DFT results

formula & symmetry & case & theory & average volume per atom [Å³ per atom] & experiment \\
\hline
LuNi$_{5}$ & P6/mmm & biaxial ε$_{∥}$ = +2.4%, (11-20) plane & GGA-PBEsol & 13.1 & unstrained LuNi5 (P6/mmm): volume 13.39 Å³/atom (diffraction) \\
InGa3As4 & Cm & - & revPBE & 26.2 & - \\